crystal; space group; system; experimental value; theory; remark; result
AlN; P42/mnm; -1.5% uniaxial strain along [110]; unstrained AlN (P63mc): volume 10.43 Å³/atom (diffraction); MEAM (force field); doubtful: it relaxed to a cell whose proportions differ from the given one's by over 8%; volume per atom 10.8 Å³/atom
ScLuY₆O₂; Fm3̄m, no. 225; -; -; MACE-MPA-0 (machine-learned potential); without LO-TO splitting; top zone-centre optical mode 313 cm^-1
CdI2-type nickel(IV) oxide; -; -0.8% strain applied along the [11̄00] axis; -; LDA; doubtful: it relaxed to a cell whose proportions differ from the given one's by over 8%; lowest zone-center optical phonon frequency (negative if imaginary) 512.3 cm^-1
Al₂GaInP₄; P4̄2m, no. 111; +2.4% strain applied along the [001] axis; -; HSE; -; theoretical bandgap 2.20 eV
Zn₄VTi; P4/mmm, no. 123; -; -; MACE-MPA-0 (machine-learned potential); -; "single-crystal elastic constant C44 95.62 GPa; Poisson's ratio (Hill) 0.310; polycrystalline longitudinal sound velocity 4.832 km s⁻¹; transverse acoustic velocity v_T in polycrystalline form 2.538 km s⁻¹; elastic Debye temperature θ_D 347.5 K"
ScNaS₂; P3̄m1, no. 164; -; -; LC-ωPBE; -; theoretical bandgap 7.63 eV
SnAgP; R3m, no. 160; -; -; GGA-PBEsol; -; "orientationally averaged effective hole mass (harmonic average) 0.294 m_0; Hill shear modulus 17.46 GPa; Young's modulus E in the Hill approximation 46.97 GPa; single-crystal elastic constant C11 72.21 GPa; single-crystal elastic constant C12 20.61 GPa"
Ti₂VHfS₈; P3m1, no. 156; -; -; r2SCAN+rVV10; -; net magnetization 0.08 Bohr magnetons per atom
MgHg4STe4; I-4m2; +1.5% biaxial strain in the (001) plane, other dimensions held; -; MACE-MPA-0 (machine-learned potential); -; "strain energy E_s 3.840 meV/atom; average in-plane stress (σ_xx + σ_yy)/2 (tensile > 0) 1.156 GPa"
RbAlPH; P63mc; +3% biaxial strain in the (0001) plane; -; PET-OMAD-S (machine-learned potential); -; lowest zone-center optical phonon frequency (negative if imaginary) 60.77 cm^-1
wurtzite indium(III) phosphide; P6₃mc, no. 186; +0.75% strain applied along the [11̄00] axis; InP (P63mc): band gap 1.42 eV (nanostructure, 300 K, photoluminescence); HSE; -; theoretical bandgap 1.44 eV
scandium sesquiselenide (Sc₂Se₃); Pnma, no. 62; -; -; r²SCAN; -; lowest zone-center optical phonon frequency (negative if imaginary) 59.07 cm^-1
ZnNiTe; F4̄3m, no. 216; -; -; GGA-PBEsol; -; volume per atom 17.3 Å³/atom
InZnSr₄; P4/mmm, no. 123; -; -; GGA-PBEsol; without LO-TO splitting; top zone-centre optical mode 112 cm^-1
VO; P4/nmm; -; -; MS2; -; "DOS within ~0.2 eV of E_F 0.659 states/eV per atom; avg. Fermi velocity v_F 3.869 10⁵ m/s"
Lu₂AgAsSe₂; I4̄m2, no. 119; same cell size and shape as AgIn₂AsSe₂; -; r²SCAN; without LO-TO splitting; top zone-centre optical mode 223 cm^-1
MoSrSe₄; I4₁/a, no. 88; -; -; r²SCAN; doubtful; "mean electronic dielectric constant ε_∞ 7.875; zero-frequency electronic refractive index (directional average) 2.806"
InCu₂LaO₄; P3̄m1, no. 164; (0001) in-plane biaxial strain of -3%; -; GGA-PBEsol; -; theoretical bandgap 0.52 eV
RuFrF₆; R3̄m, no. 166; -; -; MS0; -; maximum atom-resolved spin moment 2.177 Bohr magnetons
Ga₂CoNb; P4/mmm, no. 123; uniaxially strained by -3% along [100], zero transverse strain; -; GGA-PBEsol; without LO-TO splitting; top zone-centre optical mode 269 cm^-1
CrV; C2/c, no. 15; -; -; GGA-PBEsol; -; DOS within ~0.4 eV of E_F 0.884 states/eV per atom
LuYRu2Si2; P4mm; -; -; HSE; -; volume per atom 18.7 Å³/atom
ScAgS₂; I4̄2d, no. 122; -; -; WC; -; "orientationally averaged effective hole mass (harmonic average) 1.069 m_0; frequency of the highest optical mode at Γ in the computed cell 359.3 cm^-1"
Ti3TeSe; Cmcm; -; -; rMS-RPBEl; doubtful: it includes the strain energy of another functional's geometry; energy of mixing ΔE_mix (reference states: Ti₃Te₂ and Ti₃Se₂, both in space group I4/mmm) 2.697 meV/atom